Formula & Space group & System & Theory & Remark & Result & experiment \\
\hline
RuCoPtSi6 & Imm2 & +1.5% biaxial strain in the (100) plane & DFT (PBE) & - & density of states within about 0.2 eV of the Fermi level 0.256 states/eV per atom; energy relative to the unstrained cell 5.553 meV/atom; mean in-plane stress, positive in tension 3.995 GPa & - \\
In3GaAl2N6 & No. 156 & -1% strain applied along the [0001] axis & MACE-MPA-0+D3(BJ) (machine-learned potential) & - & energy relative to the unstrained cell 0.957 meV/atom; uniaxial stress, positive in tension -2.290 GPa & - \\
ZrPdSi2 & No. 123 & - & DFT (r2SCAN) & - & density of states within about 0.2 eV of the Fermi level 0.433 states/eV per atom; mean Fermi velocity 5.590 10⁵ m/s & - \\
Al2InGaO6 & No. 187 & - & DFT (PBEsol) & - & lowest optical phonon at the zone centre (negative if imaginary) -207.8 cm⁻¹ & - \\
Y2Co2O3S3 & P-4m2 & - & DFT (PBEsol) & - & formation energy -1.53 eV per atom & - \\
MgCdZnO3 & No. 8 & +1% strain applied along the [001] axis & HSE06@PBE & - & theoretical smallest direct gap 2.410 eV & - \\
SnSeTe & P3m1 & - & PBE+D3(BJ) & - & density 6.613 g/cm³; mean distance to the nearest neighbour 2.870 Å; lattice constant a 4.079 Å; lattice constant c 17.00 Å; mean distance from the Sn site to its 6 nearest neighbours 2.897 Å & - \\
Zr2SeTe3 & P3m1 & - & rVV10 & - & density of states within about 0.4 eV of the Fermi level 0.421 states/eV per atom & - \\
ilmenite-type ZnSiO3 & No. 148 & - & DFT (r2SCAN) & - & formation energy -2.37 eV per atom & ZnSiO3 (phase not stated): formation enthalpy -1260 kJ/mol (298 K) \\
chalcopyrite AgInS2 & - & (110) biaxial strain, ε = -3% & DFT (r2SCAN) & - & electron effective mass 0.13 electron masses & - \\
In3Al4P3As4 & No. 160 & at p = 3 GPa & DFT (PBEsol) & - & hole mass (harmonic mean over directions) 0.257 m_e & - \\
ScVGe4 & No. 22 & (010) biaxial strain, ε = +1% & DFT-LDA & - & density of states within about 0.2 eV of the Fermi level 0.475 states/eV per atom & - \\
La2Y2Lu2O9 & P3m1 & - & mBJ & doubtful & electron effective mass 7.27 electron masses & - \\
In4Si3O12 & No. 220 & - & MACE-MPA-0 (machine-learned potential) & - & shear modulus (Hill average) 33.68 GPa; Young's modulus (Hill average) 87.55 GPa; elastic constant C11 125.8 GPa; elastic constant C12 46.30 GPa; elastic constant C44 30.16 GPa; Poisson's ratio (Hill average) 0.299 & - \\
PbGe & F-43m & on the lattice of SnGe & DFT (PBE) & - & mean distance to the nearest neighbour 2.687 Å; mean distance from the Pb site to its 4 nearest neighbours 2.687 Å & - \\
Ba2YNbO6 & No. 123 & P4/mmm ordering, 33% unlike pairs & WC & doubtful: it includes the strain energy of another functional's geometry & energy relative to the Fm-3m order 127.5 meV/atom & - \\
AgBiSeTe & No. 160 & - & HSE06@PBE & - & theoretical band gap 1.24 eV & - \\
cubic BaSnO3 & No. 221 & - & GLLB-SC & - & theoretical band gap 2.97 eV & band gap 2.99 eV (cubic perovskite, single crystal, 297 K, indirect, optical transmission) \\
beta-Si3N4 & P63/m & - & r²SCAN+D3(BJ) & - & volume 10.4 Å³ per atom & volume 10.39 Å³/atom (150 K, diffraction) \\
NbWTi2O8 & No. 8 & - & DFT (r2SCAN) & - & theoretical band gap 0.00 eV & - \\
SnSi3 & No. 156 & - & WC & - & volume 23.3 Å³ per atom & - \\
LiNaTa2O6 & No. 123 & - & SevenNet-l3i5+D3(BJ) (machine-learned potential) & - & elastic constant C44 63.94 GPa; Poisson's ratio (Hill average) 0.283; longitudinal speed of sound in a polycrystal 7.172 km/s; transverse speed of sound in a polycrystal 3.945 km/s; elastic Debye temperature 566.0 K & - \\
P & No. 64 & at p = 0.5 GPa & PBE+D3(BJ) & - & lowest optical phonon at the zone centre (negative if imaginary) 85.47 cm⁻¹ & - \\
WMo3Te8 & No. 25 & (010) biaxial strain, ε = -1.6% & DFT-LDA & - & theoretical band gap 0.67 eV & - \\
bcc Fe & No. 229 & (001) biaxial strain, ε = -2% & DFT (PBE) & - & volume 11.1 Å³ per atom & unstrained Fe (Im-3m): volume 11.64 Å³/atom (10 K, diffraction) \\
Li4NbZn3O8 & No. 166 & - & SevenNet-l3i5 (machine-learned potential) & - & formation energy -1.80 eV per atom & - \\
Ga3AlSb4 & No. 115 & - & DFT (PBEsol) & - & elastic constant C33 81.16 GPa; elastic constant C44 38.67 GPa; Poisson's ratio (Hill average) 0.255; Vickers hardness (empirical estimate) 4.652 GPa; longitudinal speed of sound in a polycrystal 4.230 km/s; transverse speed of sound in a polycrystal 2.426 km/s & - \\
marcasite-type CoSb2 & - & - & DFT (PBE) & - & density of states within about 0.2 eV of the Fermi level 0.307 states/eV per atom & - \\
MoCo2Al & No. 225 & -3% strain applied along the [001] axis & DFT (PBE) & - & theoretical band gap 0.00 eV & - \\
Mg5Zn2Se7 & No. 71 & - & DFT (PBEsol) & - & volume 19.7 Å³ per atom & - \\
Mn2AlB2 MAB phase & No. 65 & -2.4% strain applied along the [100] axis & DFT (PBE) & - & lattice constant a 2.822 Å; lattice constant b 11.22 Å; lattice constant c 2.845 Å; density 5.842 g/cm³; mean distance to the nearest neighbour 1.997 Å; shortest distance from B to its first shell of neighbours 1.733 Å & Mn2AlB2 (Cmmm): a = 2.922, b = 11.072, c = 2.897 Å (powder XRD, on the paper's own axes) \\
Ag5CuSn2 & No. 25 & - & DFT (PBE) & - & formation energy 0.01 eV per atom & - \\